GaAl$_{2}$N$_{3}$ (I4/mmm, No. 139), -0.8% biaxial strain parallel to (001)
functional: PBEsol+D3(BJ)
calculated band-gap energy: 2.51 eV
experimental value: GaAl2N3 (alloy, P63mc): band gap = 4.87 eV (film, optical transmittance and reflectance)

CuHgAl$_{4}$ (P4/mmm, No. 123)
functional: hybrid DFT (HSE06)
calculated band-gap energy: 0.00 eV

Sc$_{3}$ZnIn$_{3}$Si$_{2}$ (P-62m, No. 189)
functional: hybrid DFT (HSE06)
calculated band-gap energy: 0.00 eV

Ga$_{5}$AlSb$_{6}$ (C222, No. 21)
functional: DFT (LDA)
remark: doubtful: the gap is so narrow that the bands may be crossed or inverted
calculated band-gap energy: 0.04 eV

Ag3VSe4 (P-43m)
functional: LAK
calculated band-gap energy: 0.87 eV

wurtzite-derived ZnSiN$_{2}$, sheared by +5.4% between the [001] and [100] axes
functional: hybrid DFT (HSE06)
calculated band-gap energy: 4.78 eV

BaCa2S3 (P-3m1), on the lattice of BaSr2S3
functional: PBE0
calculated band-gap energy: 3.95 eV

greenockite (CdS)
functional: DSH
calculated band-gap energy: 2.59 eV
experimental value: band gap = 2.42 eV (bulk)

SrPb$_{5}$Te$_{6}$ (C2/m, No. 12)
functional: DD-RSH-CAM
calculated band-gap energy: 1.41 eV

SiO2 (I41/amd)
functional: hybrid DFT (HSE06)
calculated band-gap energy: 8.36 eV
experimental value: SiO2 (phase not stated): band gap = 9.0 eV (indirect)

HfNiP (P-6m2, No. 187), +2.4% biaxial strain parallel to (0001), zero out-of-plane strain
functional: r2SCAN+SOC
calculated band-gap energy: 0.00 eV

NaLi$_{3}$Cl$_{2}$I$_{2}$ (C2, No. 5)
functional: hybrid DFT (HSE06)
calculated band-gap energy: 5.20 eV

Ba$_{3}$SrC$_{8}$ (C2, No. 5), sheared by +5.4% between the [100] and [010] axes
functional: DFT (PBEsol)
calculated band-gap energy: 2.07 eV

InAlGa₂TeSe₃ (Cm)
functional: HSE06+D3(BJ)
calculated band-gap energy: 1.27 eV

SrSnF$_{6}$ (R-3, No. 148)
functional: r2SCAN0
calculated band-gap energy: 9.56 eV

AlIn$_{3}$Ge$_{2}$S$_{2}$ (C2, No. 5)
functional: DSH
calculated band-gap energy: 1.06 eV